With r²SCAN+rVV10, we obtain for Os3C4O4Br8 (P-1) a formation energy of -0.6 eV/atom.

With r²SCAN+rVV10, we obtain for orthorhombic MnSeO3 (Pnma) a mass per unit volume of 4.99 g/cm^3, an E_compound − E_competing phases of 109 meV per atom and an E_coh of 4.33 eV/atom.

Calculations on tetragonal VLaO3 (I4/mcm) with r²SCAN+U yield a volume per atom of 12 A^3/atom. In experiments on VLaO3 (Pnma), the volume is 12.08 Å³/atom (diffraction).

With DFT-HSE06, we obtain for orthorhombic MnKCl3 (Imma) a calculated band gap of 5.4 eV.

Calculations on CsNi3Sn4Ge (P6/mmm) with DFT-r2SCAN yield a formation energy of -0.2 eV/atom.

Calculations on tetragonal Pt8Hf (I4/mmm) with DFT-r2SCAN yield a magnetic moment per atom of 0.0 μ_B/atom.

Calculations on monoclinic TcTiPb2O6 (Pc) with DFT-r2SCAN yield a magnetic moment per atom of 0.0 μ_B/atom.

With DFT-r2SCAN, we obtain for hexagonal HfO (P-62m) a formation energy of -2.8 eV/atom.

Calculations on triclinic Ni2Mn2O8H3 (P1) with r²SCAN+rVV10 yield a formation energy of -1.5 eV/atom.

With r²SCAN fit to orders, Monte Carlo, we obtain for tetragonal Mn2SrP2 (I4/mmm) (transition: Néel) an antiferromagnetic ordering temperature T_N by total-energy mapping of 772 K. As measured, Mn2SrP2 (P-3m1) has a Néel temperature of 53 K (by magnetic susceptibility, on a single crystal).

Calculations on monoclinic Al5Cu3Y4 (P2/m) with DFT-r2SCAN yield a magnetic moment per atom of 0.0 μ_B/atom.

Calculations on NaVTe2 (P-3m1) with DFT-PBE yield a largest atomic magnetic moment of 2.07 μ_B, a magnetisation μ_0M of 0.22 T, a modulus of the electron spin polarization P(E_F) of 98 % and an energy of the lowest non-ferromagnetic order relative to the ferromagnetic state of 12 meV per magnetic atom.